Computed values

HSE06 predicts that yttrium indium oxide (YInO3) (No. 62) has an atomic volume of 12.9 Å3/atom. Experimentally, YInO3 (P63cm) has a volume of 13.86 Å³/atom (diffraction).

HSE06 predicts that PdSiTe2 (No. 122) has a theoretical band-gap energy of 0.00 eV.